At the LDA (VWN) level, ZrSeTe (R3m) shows a mean carrier speed at the Fermi energy of 2.225 10⁵ m/s.
According to PBE+D3(BJ), wurtzite BN (ε_biax = +3% in the (0001) plane, all other strains zero) has an E_strained − E_unstrained of 33.00 meV per atom and a ⟨σ_∥⟩ (tension positive) of 27.91 GPa.
According to GGA-PBEsol, HfZrRe2Si2 (Amm2) has a N(E) within ~0.4 eV of E_F of 0.261 states/eV per atom.
In experiments on InN (F-43m), the highest zone-centre phonon is 457 cm⁻¹ (film, Raman scattering). According to GGA-PBE, rock-salt InN (Fm-3m) (remark: without LO-TO splitting) has a highest Γ-point phonon frequency of 240 cm^-1.
In experiments on unstrained MgSnN2 (alloy, Fm-3m), the band gap is 2.3 eV. At the LDA (VWN) level, magnesium tin nitride (MgSnN2) (P3m1) (at the lattice parameters of MgGeN2) shows a calculated energy gap of 0.29 eV.
According to DFT-LDA, bismuth aluminum oxide (BiAlO3) (R32) has a calculated energy gap of 1.17 eV.
At the GGA-PBE level, HfZrSi2O8 (C222) shows a lowest optical phonon frequency at Γ (imaginary shown as negative) of 92.53 cm^-1.
According to PET-OMat-S (machine-learned potential), GeO8Si2Sn (P1) ((001)-plane biaxial strain: +3%) has an E_strained − E_unstrained of 9.715 meV per atom and a ⟨σ_∥⟩ (tension positive) of 3.110 GPa.
According to GGA-PBEsol, CsGeI6Rb (F-43m) (remark: without LO-TO splitting) has a highest Γ-point phonon frequency of 163 cm^-1.
According to GGA-PBE, lithium palladium antimonide (LiPd2Sb) (Fm-3m) has a volume per atom of 16.2 A^3/atom.
At the GGA-PBEsol level, palladium nickel germanide (Pd3NiGe4) (Pm) shows a lattice constant a of 5.621 angstrom, a b lattice parameter of 3.544 angstrom, a lattice constant c of 6.096 angstrom, a crystallographic density D_x of 9.139 g/cm3, a nearest-neighbor distance averaged over all atoms of 2.437 angstrom and a β angle of the conventional unit cell of 90.10 degrees.
According to PET-OMat-S (machine-learned potential), RuCoAl2 intermetallic (Fm-3m) has an E_form of -0.63 eV/atom.
According to PET-OMat-S (machine-learned potential), a nanosheet of GaSbSeTe2 (remark: without LO-TO splitting) has a highest Γ-point phonon frequency of 198 cm^-1.
According to GGA-PBEsol, Hf2GeNbO8 (Amm2) has a N(E) within ~0.4 eV of E_F of 0.116 states/eV per atom.
At the r²SCAN level, BiIn4P2Sb (Cm) shows a mean bond length between the Bi site and its 4 nearest neighbours of 2.846 angstrom.
According to GFN1-xTB (tight binding), aluminum arsenide (AlAs) (shear strain of +2.25% between the [110] and [001] directions) has an E_strained − E_unstrained of 1.291 meV per atom and a shearing stress of 0.857 GPa.
Measurements on SrTiO3 (Pm-3m) find an electron mass of 1.8 mₑ (roughly, a density-of-states mass, at light doping, below 9 K, from the electronic specific heat, on Nb-doped single crystals). At the r2SCAN+rVV10 level, cubic SrTiO3 (Pm-3m) (-1% uniaxial strain along [110]) shows an average electron effective mass of 0.59 m_0.
At the HSE level, Ba2ZrTiO6 (Fm-3m) (-1.6% biaxial strain in the (110) plane) shows a calculated lowest direct band-gap energy E_dir of 3.883 eV.
According to GGA-PBEsol, Zr3TaC4 (Pm-3m) has a lattice constant a of 4.606 angstrom, a crystallographic density D_x of 8.541 g/cm3 and a nearest-neighbor distance averaged over all atoms of 2.303 angstrom.
At the GGA-PBE level, strontium lutetium aluminum germanide (SrLuAl4Ge4) (P2/m) shows an E_form of -0.37 eV/atom.
According to HSEsol, a nanosheet of InSScTe2 (remark: doubtful) has a valence band maximum below the vacuum level of 5.37 eV.
At the GGA-PBEsol level, Pb3HfNb2O9 (Cmmm) (-0.5% biaxial strain in the (001) plane) shows a N(E) within ~0.4 eV of E_F of 0.312 states/eV per atom, an E_strained − E_unstrained of 0.898 meV per atom and a ⟨σ_∥⟩ (tension positive) of -1.986 GPa.
As measured, MnPtSn (F-43m) has a volume of 20.47 Å³/atom (diffraction). According to WC, half-Heusler MnPtSn (F-43m) has a volume per atom of 19.2 A^3/atom.
When GeHfO4 (I41/a) is measured, the volume is 10.34 Å³/atom (diffraction). According to rSCAN, GeHfO4 (I-4m2) has a volume per atom of 12.1 A^3/atom.
At the r2SCAN+D3(BJ) level, In2Ga6Te3Se5 (P3m1) (at 0.5 GPa) shows a m_h* (harmonic average over directions) of 0.248 m_0.
According to PW91, ClCu3S3Te (R3m) ((11-20)-plane biaxial strain: -0.5%) has a calculated lowest direct band-gap energy E_dir of 0.905 eV.
According to GGA-PBE, CdMnTe2 (Pmmm) (remark: doubtful) has a N(E) within ~0.4 eV of E_F of 0.224 states/eV per atom.
At the r²SCAN level, SiC2 (P-3m1) (-1% biaxial strain in the (0001) plane) shows a calculated energy gap of 0.35 eV.
According to GW (G0W0@PBE), ordered Sn0.5Si0.5C (P3m1) has a calculated lowest direct band-gap energy E_dir of 3.115 eV.
At the DFT-LDA level, B2 LaZn (remark: without LO-TO splitting) shows a highest Γ-point phonon frequency of 119 cm^-1.
At the GGA-PBE level, Be2CLi2Te (P4mm) (at p = 15 GPa) shows a volume per atom of 10.9 A^3/atom.
According to GGA-PBE, TiRhAl2 intermetallic (R-3m) has a ρλ perpendicular to the c-axis of 9.204 10⁻¹⁶ Ω m² and a bulk resistivity × MFP, c direction of 8.724 10⁻¹⁶ Ω m².